Simulation summary

DFT (r2SCAN) run on Y₂Ru₂In (Immm, orthorhombic) finished: volume = 21.4 Å³/atom
DFT (r2SCAN) run on Ba₂Pd₆GaAs (R3̄m, rhombohedral) finished: volume = 21.9 Å³/atom
DFT (r2SCAN) run on Sc₃Fe₂Ge₇ (Cmmm, orthorhombic) finished: volume = 17.0 Å³/atom
DFT (r2SCAN) run on NdNi₄B (P6/mmm, hexagonal) finished: volume = 12.6 Å³/atom; vs observed: volume 12.74 Å³/atom (diffraction)
DFT (r2SCAN) run on K₄V₂O₃(SO₄)₄ (P1̄, triclinic) finished: volume = 15.2 Å³/atom
DFT (r2SCAN) run on NaAl₂O₂(PO₄) (C2/c, monoclinic) finished: volume = 11.5 Å³/atom
DFT (r2SCAN) run on Ni₂Cu₆Au (R3̄m, rhombohedral) finished: volume = 12.0 Å³/atom
DFT (r2SCAN) run on Ni₈Pt₆Cu (P1̄, triclinic) finished: volume = 12.7 Å³/atom
DFT (r2SCAN) run on Re3HS4 (C2/m) finished: volume = 19.6 Å³/atom
DFT (r2SCAN) run on NaGdGe₂O₆ (C2/c, monoclinic) finished: volume = 13.9 Å³/atom
r2SCAN+rVV10 run on Gd₂SiBr₂ (P3̄m1, trigonal) finished: volume = 29.3 Å³/atom
r2SCAN+rVV10 run on Ca₃Th₂PuP₆ (C2/m, monoclinic) finished: volume = 24.9 Å³/atom